LDA+U predicts that ScMnCl₅ (C2/c, #15) (two-up, two-down spin sequence) (remark: doubtful: it relaxed to a cell whose proportions differ from the given one's by over 8%) has a max. atomic spin moment m_s of 4.514 μ_B and an energy relative to the solution from a ferromagnetic initial guess of -1.053 meV per Mn atom. HSE06 gives Sr₂NiTaO₆ (Fm3̄m, #225) (ferromagnetic order) a max. atomic spin moment m_s of 1.210 μ_B. MS-PBEl predicts that CrIr₅ (Cmmm, #65) (FM configuration) has a max. atomic spin moment m_s of 1.740 μ_B. mBJ gives Ba2LaRuO6 (R-3) a max. atomic spin moment m_s of 2.115 μ_B. Experiment gives Ba2LaRuO6 (P-1) an ordered moment of 1.96 μB (powder, for Ru, neutron diffraction). PBEsol predicts that Fe₇Co₅MnNi (P4mm, #99) has a max. atomic spin moment m_s of 2.714 μ_B. PBE0 predicts that CdMnSe₂ (Cm, #8) (+1.6% (001) biaxial strain, out-of-plane dimension fixed) has a max. atomic spin moment m_s of 4.488 μ_B. PBEsol predicts that Ag₂MnSeO₆ (R3, #146) (FM configuration) has a max. atomic spin moment m_s of 2.586 μ_B. LDA gives GdAlH6 (R-3m) a max. atomic spin moment m_s of 6.898 μ_B. HSE06 gives Na3MoO4 (I-42m) a max. atomic spin moment m_s of 0.700 μ_B. WC predicts that RbVBr3 (P63/mmc) has a max. atomic spin moment m_s of 2.535 μ_B. In the lab, it shows an ordered moment of 1.5 μB (hexagonal, for V, extrapolated to 0 K). HSE06 gives Hf₂ZrVSe₈ (C2/m, #12) a max. atomic spin moment m_s of 1.762 μ_B. r2SCAN gives VNbTaO₆ (P4₂nm, #102) ((001)-layered antiferromagnetic order) a max. atomic spin moment m_s of 2.339 μ_B and a total energy referenced to the ferromagnetically initialised calculation of 1.04 meV per V atom.